PbSi6CGe6 (Cm), under biaxial strain of +1% in the (001) plane, other dimensions fixed | r²SCAN | strain energy E_s: 2.396 meV per atom | average in-plane stress (tensile positive): 1.935 GPa
WV2S4Se2 (P3m1) | rev-vdW-DF2 | volume: 18.8 Å^3/atom
Li2HgSnS2Te2 (C2), +5.4% shear strain between [010] and [001] | r²SCAN | strain energy E_s: 5.173 meV per atom | stress in shear: 1.092 GPa
ZrTaCr2C4 (R-3m) | GGA-PBEsol | formation energy per atom: -0.27 eV atom⁻¹
ordered Ta0.2Nb0.8P (R-3m), at 6 GPa | r²SCAN | cell length a: 3.549 Å | c lattice constant: 43.18 Å | density: 7.481 g/cm³ | average nearest-neighbor distance ⟨d_NN⟩: 2.495 Å | mean distance d_avg of the 6 nearest atoms from the P site: 2.504 Å
HfO2 (Pca21), -2.25% uniaxial deformation along [001] | PET-OMat-S+D3(BJ) (machine-learned potential) | volume: 10.9 Å^3/atom [observed: unstrained HfO2 (P21/c): volume = 11.53 Å³/atom (diffraction)]
Ir4Fe (C2/m), at 8 GPa | DFT-LDA | total magnetic moment per atom: 0.00 μB/atom
KTlInF7 (Imma), Imm2 atomic arrangement with 0% mixed pairs | GGA-PBEsol | relative energy vs. Amm2 ordering: -1.624 meV per atom
Ru2TaVO8 (Imm2), (010) plane strained biaxially by +1.2% | r²SCAN | electronic density of states near the Fermi level (within about 0.4 eV): 0.432 states/eV per atom | strain energy E_s: 5.276 meV per atom | average in-plane stress (tensile positive): 6.473 GPa
C12H10I2ZnN2O4 (P-1) | vdW-DF3-opt1 | hole effective mass m_h* harmonically averaged over directions: 0.748 mₑ
Zr4TaN4 (I4/m) | DFT-LDA | electronic density of states near the Fermi level (within about 0.2 eV): 0.328 states/eV per atom
rutile RuO2, (001) plane strained biaxially by -2% | optB88-vdW | electronic density of states near the Fermi level (within about 0.2 eV): 0.562 states/eV per atom | strain energy E_s: 11.45 meV per atom | average in-plane stress (tensile positive): -8.867 GPa
Co3NiGa2 (P-3m1) | BEEF-vdW | total magnetic moment per atom: 0.42 μB/atom
Nb4Ru5Ag (C2/m) | GGA-PBEsol | electronic density of states near the Fermi level (within about 0.2 eV): 0.628 states/eV per atom
La2AsN (P4/mmm) | r²SCAN | formation energy per atom: -1.33 eV atom⁻¹
ordered Ta0.5Nb0.5Fe2Pt (P4/mmm), NM calculation | r²SCAN | volume: 13.1 Å^3/atom
Mn2IrCo2PtAl2 (P-4m2) | AM05 | formation energy per atom: -0.47 eV atom⁻¹
CrV2WN4 (P-6m2), -1.5% uniaxial deformation along [0001] | SOGGA | volume: 8.6 Å^3/atom
MgGaAlSe3Te (P1) | GGA-PBEsol | frequency of the lowest Γ-point optical mode (negative values denote imaginary frequencies): 67.18 cm^-1 | mean electronic dielectric constant ε_∞: 6.780 | mean long-wavelength refractive index: 2.604
MoRu6Co3 (P3m1), (10-10) plane strained biaxially by +3% | r²SCAN (remark: doubtful: the cells may differ in a second way, such as a distortion that only some of them made, so their differences needn't come from the stated change) | electronic density of states near the Fermi level (within about 0.2 eV): 0.878 states/eV per atom | spin polarisation of the electronic states near the Fermi level: -20.30 % | maximum local spin moment: 2.082 μB
RbSnBi (P63mc) | N12 | C44: 10.96 GPa | Poisson's ratio (Hill): 0.256 | isotropic aggregate V_P: 2.418 km/s | transverse sound velocity v_t of the polycrystalline aggregate: 1.386 km/s | Debye temperature derived from elastic moduli: 132.5 K
HfPdCu (I4mm), (110) plane strained biaxially by -1.5% | HSE | volume: 15.8 Å^3/atom
CrB2 (R-3m), (10-10) plane strained biaxially by -2.4% | LAK | electronic density of states near the Fermi level (within about 0.2 eV): 0.335 states/eV per atom
V2NiAl2B2 (Cmmm) | GGA-PBEsol | computed energy gap: 0.00 eV
Ba5Se2S2Te (Immm) | GAM | computed minimum direct band gap: 2.101 eV
ordered Cd0.25Hg0.75Se0.5Te0.5 (Cmm2) | PET-MAD-S 1.6+D3(BJ) (machine-learned potential) (remark: without LO-TO splitting) | ω_max(Γ): 174 cm^-1
2H-WTe2 (P63/mmc), at 1 GPa | r2SCAN+rVV10 | relative volume change: -2.529 %
ordered Sc2SiTe0.25Se0.75 (R-3m) | HSE | computed energy gap: 0.00 eV
ordered In0.8Al0.2P0.6Sb0.4 (Imm2) | PET-MAD-S 1.6 (machine-learned potential) | volume: 28.0 Å^3/atom
PdSi (Pm-3m) | DFT-LDA (remark: doubtful: it includes the strain energy of another functional's geometry) | total energy with respect to the Pnma structure: 286.3 meV per atom
ZnTiF6 (Fm-3m) | PET-MAD-S 1.6 (machine-learned potential) | volume: 14.6 Å^3/atom
SiTe3 (P4/mmm) | r²SCAN | formation energy per atom: 0.29 eV atom⁻¹